First-principles data

hexagonal sodium antimonide (space group P6_3/mmc), (0001) surface plane, d_slab = 14.2 Å by HSE -> theoretical direct band gap 1.130 eV; vs lab value: bulk Na3Sb (α, P63/mmc): band gap 1.1 eV
hexagonal Ni-Cd-Hg-Pb compound Ni6Cd2HgPb3 (space group P-6m2) by r²SCAN -> theoretical E_gap 0.00 eV
hexagonal ordered W0.25Mo0.75S2 (space group P-6m2) by SevenNet-0+D3(BJ) (machine-learned potential) -> G_VRH 32.93 GPa, Young's modulus (Voigt–Reuss–Hill average) 86.08 GPa, elastic tensor component C11 210.4 GPa, elastic tensor component C12 109.6 GPa, elastic tensor component C13 17.70 GPa, elastic tensor component C33 79.83 GPa
ScInN2 (space group R-3m), neutral Li interstitial, under +1.6% of biaxial strain in the (0001) plane ({111} on the underlying cubic axes), 28-atom cell by GGA-PBEsol -> maximum atomic displacement in the host lattice 0.262 Å
orthorhombic gallium dichloride (space group Pnna), (001) surface plane, d_slab = 14.2 Å by WC -> IP 6.81 eV
CuPt-ordered GaAlAs2 (space group R3m), (11-20) surface, 6.1 Å film by r²SCAN (remark: doubtful: it includes the strain energy of another functional's geometry) -> specific surface energy 0.84 J/m²
cubic ordered CdSe0.75S0.25 (space group P-43m), Ga_Cd, on 1 of 16 sublattice sites by GGA-PBEsol (remark: doubtful) -> substitution energy 0.60 eV
trigonal magnesium plumbide (space group P-3m1), (10-10) surface plane, d_slab = 8.8 Å by PET-MAD-S 1.6 (machine-learned potential) -> specific surface energy 0.56 J/m²
Na3W5 (space group R32) by GGA-PBE (remark: doubtful: the cell and its end members may not have kept one structure) -> ΔE_mix vs. Pm-3n Na and Pm-3n W 1340 meV/atom
stishovite (silica) (space group P4_2/mnm), (110) surface plane, d_slab = 14.8 Å by HSE06@PBE -> theoretical E_gap 5.86 eV; vs lab value: bulk SiO2 (P42/mnm): optical gap 8.75 eV (single crystal, 290 K, optical absorption threshold)
trigonal InGa2AsSb2 (space group P3m1), (11-20) surface plane, d_slab = 4.3 Å by revPBE+D3 -> E_vac − E_CBM 3.40 eV
YSc3InN5 (space group Cm) by LDA -> harmonic mean of the directional hole effective masses 0.613 m_e
trigonal ordered Ga0.5Al0.5P0.5As0.5 (space group P3m1), S_As, on 1 of 9 sublattice sites by r²SCAN (remark: doubtful) -> net spin magnetization integrated over the cell 0.357 Bohr magnetons, highest spin moment of any atom 0.020 Bohr magnetons
orthorhombic Co-Ni-Cu compound CoNiCu (space group Imm2), (110) surface plane, d_slab = 10.1 Å by optB88-vdW -> theoretical E_gap 0.00 eV
α-Ti3Au (space group Pm-3m), (111) surface plane, d_slab = 11.6 Å by GGA-PBEsol -> average nearest-neighbor distance 2.811 Å, z_max − z_min of the slab's atomic positions 9.247 Å, shortest interatomic distance 2.800 Å
niobium indium carbide MAX phase, C_In^{×}, 32-atom supercell, referenced to the pure elements by PET-MAD-S 1.6 (machine-learned potential) -> E_form 3.45 eV
orthorhombic Hf3C2N (space group Immm) by GGA-PBEsol -> cell parameter a 3.238 Å, cell length b 4.567 Å, lattice constant c 9.711 Å, ρ_calc 13.27 g/cc, average nearest-neighbor distance 2.281 Å, shortest interatomic distance 2.279 Å
rhombohedral zinc metasilicate (space group R32), V_O^{×} (4-fold site), 40-atom supercell, referenced to the pure elements by GGA-PBEsol -> E_form 4.20 eV
MoO3 (space group Cmcm) by r²SCAN -> cell volume per atom 14.3 Å³ per atom; vs lab value: MoO3 (Pnma): volume 12.69 Å³/atom (diffraction)
Te2Se (space group C2), (100) surface, 7.2 Å film by GGA-PBEsol -> average nearest-neighbor distance 2.631 Å, z_max − z_min of the slab's atomic positions 5.540 Å, shortest interatomic distance 2.602 Å
tetragonal Ni-Ag-In compound NiAgIn4 (space group I422), (100) surface plane, d_slab = 6.7 Å by MACE-MPA-0 (machine-learned potential) -> specific surface energy 0.46 J/m²
trigonal Fe-Co compound Fe5Co (space group P-3m1), Cu_Fe (site 3 of 3), -0.8% biaxial strain in the (0001) plane (cubic {111}), 20% Cu substitution by r²SCAN -> density of electronic states g(E) within roughly 0.4 eV on either side of the Fermi level 0.770 states/eV per atom, spin polarisation near the Fermi level -65.22 %, net spin magnetization integrated over the cell 12.62 Bohr magnetons, highest spin moment of any atom 2.789 Bohr magnetons
trigonal silver gallium oxide (space group P3m1) by GGA-PBEsol (remark: doubtful) -> density of electronic states g(E) within roughly 0.2 eV on either side of the Fermi level 0.183 states/eV per atom
Hf3ScN4 (space group Pm-3m) by r²SCAN -> highest Γ-point phonon frequency of the simulation cell 511.4 cm-1, E_mix (ref. HfN and ScN, both Fm-3m) -53.82 meV/atom